Q: What does PBE+D3(BJ) give for HfS$_{3}$SeZr in P3m1 (-1% [0001] uniaxial strain)?
A: The theoretical lowest direct bandgap is 1.242 eV.

Task: estimate the PET-OMAD-S (machine-learned potential) result for B$_{5}$N$_{2}$P$_{3}$ in Imm2 (biaxial ε$_{∥}$ = +2%, (010) plane).
Answer: volume 9.4 A^3/atom

Task: estimate the HSE06@PBE result for Ba2BiTaO6 in Amm2 (started as Amm2).
Answer: theoretical lowest direct bandgap 1.417 eV
As measured, Ba2BiTaO6 (R-3) has a band gap of 3.2 eV (film, 40 nm, optical absorption).

Q: What does SevenNet-l3i5 (machine-learned potential) give for barium copper oxide (BaCu$_{3}$O$_{4}$) in Cmmm (+1.2% [100]/[001] shear strain)?
A: The strain energy is 0.138 meV atom⁻¹ and the shear stress component is 0.237 GPa.

Task: estimate the DFT (PBE) result for scandium manganese silicide (ScMn$_{2}$Si$_{2}$) in Pbcm.
Answer: net spin moment 0.59 μB/atom

Task: estimate the SevenNet-0 (machine-learned potential) result for a two-dimensional (2D) nanosheet of chromium selenide (Cr$_{3}$Se$_{4}$) (-1% uniaxial strain along the shortest lattice vector).
Answer: strain energy 0.406 meV atom⁻¹ and uniaxial membrane stress (negative in compression) -0.771 N/m

Q: What does hybrid DFT (HSE06) give for SbSmTe in P4/nmm (+1.5% [110]/[001] shear strain) (remark: doubtful: the run may have ended in a false, metastable or unconverged electronic or spin state)?
A: The net spin moment is 1.68 μB/atom.

Task: estimate the rev-vdW-DF2 result for Ge$_{4}$S$_{2}$SeTe in Pm (biaxial ε$_{∥}$ = +1%, (001) plane) (remark: doubtful).
Answer: strain energy 1.182 meV atom⁻¹

Task: estimate the DFT (PBE) result for barium strontium titanium oxide (BaSrTi$_{2}$O$_{6}$) in P4mm (remark: without LO-TO splitting).
Answer: highest Γ-point phonon frequency 766 1/cm

Task: estimate the SevenNet-0+D3(BJ) (machine-learned potential) result for Cd$_{3}$S$_{3}$SeZn in P1 (ordered, space group P1, 46% unlike pairs).
Answer: ΔE$_{f}$ -0.68 eV atom⁻¹

Task: estimate the DFT (r2SCAN) result for halite (ClNa) (remark: doubtful).
Answer: volume 21.7 A^3/atom
In experiments on ClNa (Fm-3m), the volume is 22.43 Å³/atom (298 K, diffraction).

Task: estimate the PET-MAD-S 1.6 (machine-learned potential) result for TaNb3N4 in Cmmm.
Answer: lowest zone-centre optic mode frequency (negative when imaginary) -311.3 1/cm

Q: What does DFT (r2SCAN) give for C$_{5}$GeSn$_{2}$ in P3m1?
A: The theoretical band-gap energy is 0.00 eV.

Task: estimate the DFT (PBE) result for calcium strontium titanium oxide (CaSrTi$_{2}$O$_{6}$) in Pmm2 ((001) biaxial strain, ε$_{∥}$ = -1.5%, ε$_{⊥}$ = 0).
Answer: electron effective mass m* 0.64 mₑ

Q: What does DFT (PBE) give for Ge$_{2}$Sb$_{2}$Se$_{2}$Te$_{3}$ in Cm (biaxial ε$_{∥}$ = +1.5%, (001) plane)?
A: The longest Ge bond length in the first coordination shell is 3.602 angstrom and the relative change in the (001) interplanar spacing is -0.350 %.

Q: What does DFT (PBE) give for S$_{6}$Sn$_{3}$Te$_{2}$Zr in Cm (biaxial ε$_{∥}$ = +1.2%, (001) plane) (remark: doubtful)?
A: The strain energy is 1.019 meV atom⁻¹.

Task: estimate the mBJ result for B$_{2}$Cu$_{2}$O$_{6}$Sr in I4/mcm (biaxial ε$_{∥}$ = +2%, (100) plane) (remark: not the ground state; doubtful).
Answer: max. atomic spin moment m$_{s}$ 0.754 Bohr magnetons

Q: What does DFT (r2SCAN) give for GeIn$_{2}$O$_{7}$Si in Pm?
A: The theoretical lowest direct bandgap is 2.323 eV.

Task: estimate the MACE-MPA-0 (machine-learned potential) result for CoCuAl intermetallic in P3m1 (remark: without LO-TO splitting).
Answer: highest Γ-point phonon frequency 283 1/cm

Task: estimate the DFT (PBEsol) result for Ag2InNbO5 in P4mm.
Answer: theoretical band-gap energy 0.00 eV

Q: What does DFT (PBEsol) give for CCaFKO$_{3}$ in P$\bar{6}$m2 (biaxial ε$_{∥}$ = -3.6%, (0001) plane)?
A: The lattice parameter a is 4.894 angstrom, the c-axis lattice parameter is 4.528 angstrom, the mass per unit volume is 2.796 g cm⁻³, the mean nearest-neighbour (NN) spacing is 1.774 angstrom, the min. O–1NN distance is 1.288 angstrom and the longest O bond length in the first coordination shell is 1.288 angstrom.
In experiments on unstrained CCaFKO3 (P-6m2), a = 5.097, c = 4.455 Å (293 K, diffraction).

Q: What does SevenNet-l3i5 (machine-learned potential) give for CSi$_{6}$Sn in P$\bar{4}$2m (+0.75% [001] uniaxial strain)?
A: The volume is 19.1 A^3/atom.

Task: estimate the DFT (PBE) result for CdZn2PSb in P4mm.
Answer: volume 23.6 A^3/atom

Task: estimate the DFT (r2SCAN) result for NiFe in Pm-3m (remark: doubtful).
Answer: average band velocity magnitude at E$_{F}$ 2.902 10⁵ m/s